Calculated properties

Crystal  Space group  expt.  Functional  Remark  Formation energy from the elements [eV atom⁻¹]
ordered Sc₀.₅In₀.₂₅Al₀.₂₅N  C2/m  -  PET-OMat-S (machine-learned potential)  -  -1.13
Ge1 Ni1 Pt1  Pmmn  -  DFT (PBE)  doubtful: it includes the strain energy of another functional's geometry  -0.21
rock-salt LuS  Fm-3m  formation enthalpy -416.6 kJ/mol (powder, 298 K, Knudsen effusion mass spectrometry with Gibbs-Duhem integration)  DFT (PBE)  doubtful: it includes the strain energy of another functional's geometry  -1.89
Ga3 Pt1 Y1  I4̄m2  -  DFT (PBE)  doubtful: it includes the strain energy of another functional's geometry  -0.68